Computed values

crystal  symmetry  system  measured  functional  remark  result
CdZn3S4  P3m1  -  -  PET-OMat-S+D3(BJ) (machine-learned potential)  -  ΔE_f -0.8 eV atom⁻¹
barium copper telluride (Ba₂CuTe₃)  P6̄  -  -  DFT (PBEsol)  -  density of states at the Fermi level 1.341 states/eV per atom
V₃Se₄S₂  -  nanosheet, on the lattice of Sn3Se4S2  -  r2SCAN meta-GGA  -  work function φ 5.8 eV
GeF₂  P2₁2₁2₁  +1% biaxial strain in the (100) plane, other dimensions held  -  HSE06@PBE  -  theoretical lowest direct band-gap energy E_dir 5.581 eV
intermetallic Cu₂NiAg  R3m  -  -  DFT (PBEsol)  -  ΔE_f 0.1 eV atom⁻¹
zirconium tantalum carbide (ZrTa₂C₃)  P3̄m1  +1.6% uniaxial strain along [0001]  -  DFT (PBEsol)  without LO-TO splitting  highest optical phonon frequency at Γ 654 cm^-1
hafnium zirconium sulfide (HfZrS₄)  P4̄m2  on the lattice of HfTiS4  -  vdW-DF  -  theoretical lowest direct band-gap energy E_dir 0.904 eV
SnGe₃Si₂N₈  Pm  +2.4% uniaxial strain along [100]  -  DFT (PBEsol)  doubtful  directional harmonic mean hole mass ⟨1/m_h*⟩⁻¹ 1.662 m₀
indium antimonide (InSb)  F4̄3m  on the lattice of GaSb  unstrained InSb (zincblende, F-43m): bulk modulus = 46.5 GPa (ultrasonic)  PET-OMat-S (machine-learned potential)  -  B_0 84 GPa
intermetallic CaMg₂Bi₂  P3̄m1  -  hole mass = 0.46 m_e (single crystal, density-of-states mass from room-temperature Seebeck and Hall data)  r2SCAN meta-GGA  -  directional harmonic mean hole mass ⟨1/m_h*⟩⁻¹ 0.155 m₀
intermetallic YFe₂Al₁₀  Cmcm  -  -  DFT (PBE)  -  ΔE_f -0.4 eV atom⁻¹
AlNbRu2  P4/mmm  -  -  DFT (PBE)  -  density of states within about 0.2 eV of the Fermi energy 0.312 states/eV per atom; average electron speed at the Fermi level 4.394 10⁵ m/s; isotropic shear modulus μ (Hill approximation) 108.2 GPa; E_VRH 279.1 GPa; c11 359.7 GPa; c12 151.0 GPa
TaNbVN3  P3m1  -  -  revPBE  doubtful: it includes the strain energy of another functional's geometry  ΔE_f -1.1 eV atom⁻¹
intermetallic MoAg  Cmmm  -  -  DFT (PBEsol)  -  transverse elastic wave velocity in the polycrystal 2.325 km s⁻¹; Debye temperature from elastic wave velocities 311.0 K
intermetallic NiFe  R3̄m  -1.6% biaxial strain in the (0001) plane  unstrained NiFe (tetrataenite, P4/mmm): density = 8.275 g/cm³ (calculated from cell)  DFT (PBE)  -  a-axis lattice constant 2.476 Å; c-axis length 12.50 Å; volumetric mass density 8.603 g/cm^3; mean nearest-neighbour distance 2.476 Å; smallest first-neighbour distance of iron 2.476 Å; distance from Fe to its farthest first-shell neighbor 2.526 Å
intermetallic Li₂La  Fd3̄m  -  -  DFT (PBEsol)  -  V/N 25 Å³/atom
Zn₄SnSiO₈  I4̄  -0.5% biaxial strain in the (110) plane  -  PET-OMat-S (machine-learned potential)  -  strain energy 0.355 meV atom⁻¹; mean in-plane normal stress in the tension-positive convention -0.866 GPa
monoclinic KO₃Cl  -  +1.5% shear strain between [100] and [010]  -  PET-MAD-S 1.6+D3(BJ) (machine-learned potential)  -  strain energy 0.216 meV atom⁻¹; τ_shear 0.289 GPa
w-BN  P6₃mc  +2% biaxial strain in the (11-20) plane, other dimensions held  -  DFT (PBEsol)  -  mean nearest-neighbour distance 1.571 Å; smallest first-neighbour distance of boron 1.571 Å; distance from B to its farthest first-shell neighbor 1.608 Å
indium gallium nitride (InGaN₂)  P4̄m2  -  -  WC  -  Debye temperature from elastic wave velocities 442.5 K
VCr₃B₃C  Amm2  +1.6% biaxial strain in the (001) plane, other dimensions held  -  DFT (PBEsol)  doubtful  strain energy 8.928 meV atom⁻¹
cubic SrTiO3  Pm-3m  -3% uniaxial strain along [111]  unstrained SrTiO3 (Pm-3m): volume = 11.91 Å³/atom (diffraction)  DFT-LDA  -  V/N 11 Å³/atom
ZrGeO4  I41/a  -  volume = 10.41 Å³/atom (diffraction)  PET-MAD-S 1.6 (machine-learned potential)  -  V/N 10 Å³/atom
magnesium bromide (MgBr₂)  -  nanosheet  -  DFT-LDA  -  lowest zone-centre optic mode frequency (negative when imaginary) 96.21 cm^-1
CdZn₃Se₂Te₂  Pm  +2.4% biaxial strain in the (001) plane  -  mBJ  doubtful  directional harmonic mean hole mass ⟨1/m_h*⟩⁻¹ 0.566 m₀
Te  C2/m  -  Te (P3121): volume = 33.94 Å³/atom (diffraction)  DFT (PBE)  -  V/N 33 Å³/atom
gallium aluminum nitride (GaAlN₂)  P3m1  -2% biaxial strain in the (0001) plane  -  GW (G0W0 from PBE)  -  theoretical lowest direct band-gap energy E_dir 4.383 eV
15R-SiC  R3m  -  a = 3.08, c = 37.82 Å (15R), density = 3.21 g/cm³ (15R)  DFT-LDA  -  a-axis lattice constant 3.067 Å; c-axis length 37.63 Å; volumetric mass density 3.259 g/cm^3; mean nearest-neighbour distance 1.878 Å; shortest Si–X distance (X any atom) 1.877 Å
Ag5CuSn2  P21/m  -1.2% uniaxial strain along [001]  -  DFT (PBEsol)  -  a-axis lattice constant 7.793 Å; unit-cell parameter b 4.696 Å; c-axis length 7.700 Å; volumetric mass density 10.01 g/cm^3; mean nearest-neighbour distance 2.840 Å; smallest first-neighbour distance of silver 2.833 Å
FeCoPtNi  Pmmm  +0.8% uniaxial strain along [001]  -  DFT (PBE)  -  density of states within about 0.2 eV of the Fermi energy 0.671 states/eV per atom; electron spin polarization in an energy window around E_F -39.77 %; highest spin magnetic moment among all atomic sites 2.891 μB
cubic perovskite PbGeO₃  -  -  -  DFT (PBEsol)  doubtful  density of states within about 0.2 eV of the Fermi energy 0.015 states/eV per atom
barium hafnium zirconium oxide (Ba₂HfZrO₆)  P4/mmm  +2.25% uniaxial strain along [001], other dimensions held  -  HSE06@PBE  -  theoretical lowest direct band-gap energy E_dir 5.336 eV